formula; symmetry; experiment; functional; cell volume per atom [Å3/atom]
orthorhombic SrAgAl; Pmmn; -; DFT (r2SCAN); 26.7
orthorhombic Mn3Pd4In; Pmma; -; DFT (r2SCAN); 15.5
monoclinic LiSi2N3; Cc; -; DFT (r2SCAN); 9.5
orthorhombic AlO(OH); Pmn2_1; volume = 7.05 Å³/atom (diffraction); r2SCAN+rVV10; 7.0
monoclinic AgNOF4; P2_1/c; -; DFT (r2SCAN); 14.2
tetragonal ScPt4Al; P4/mmm; -; DFT (r2SCAN); 15.3
Mn2CdZn; Fm-3m; -; DFT (r2SCAN); 16.1
monoclinic Cu3GaO6; C2/m; -; r2SCAN+rVV10; 10.0